Heusler Ni2TiGa (space group Fm-3m, No. 225) / OFR2 / net magnetic moment μ 0.0 Bohr magnetons per atom
Eu (space group Im-3m) / RPBE / V/N 46 Å³/atom
gamma-CuI (space group F-43m) / r2SCAN0 / theoretical band gap E_g 3.6 eV [observed: band gap = 2.95 eV (298 K)]
Cs2CuNbSe4 (space group Fddd, No. 70) / vdW-DF3-opt2 / theoretical band gap E_g 1.6 eV
xenotime HoPO4 / r2SCANh / V/N 12 Å³/atom [observed: volume = 11.86 Å³/atom (diffraction)]
brannerite-type MgV2O6 (space group C2/m, No. 12) / r2SCAN0 / V/N 11 Å³/atom [observed: volume = 11.28 Å³/atom (diffraction)]
Rb3Nb2AsSe11 (space group Cc, No. 9) / rev-vdW-DF2 / unit-cell parameter a 15.054 Å / lattice constant b 13.266 Å / unit cell dimension c 10.003 Å / beta 99.33 deg
K2Mo2O7 (space group P-1) / PBE+D3 / static dielectric constant κ 11 [observed: static permittivity = 9.8 (ceramic, microwave, cold sintered, 94.1% dense)]
NaGe3P3 (space group Pmc21, No. 26) / PBEsol / unit-cell parameter a 3.612 Å / lattice constant b 8.374 Å / unit cell dimension c 10.308 Å [observed: a = 3.628, b = 8.407, c = 10.332 Å (93 K, diffraction, on the paper's own axes)]
ferroelectric LiTaO3 (space group R3c, No. 161) / r²SCAN / E_coh 6.56 eV/atom
yellow-phase CsPbI3 / AM05 / V/N 47 Å³/atom [observed: volume = 44.51 Å³/atom (295 K, diffraction)]
chalcopyrite ZnSnAs2 (space group I-42d, No. 122) / LDA / single-crystal elastic constant C33 97.7 GPa / single-crystal elastic constant C44 45.8 GPa / single-crystal elastic constant C66 46.0 GPa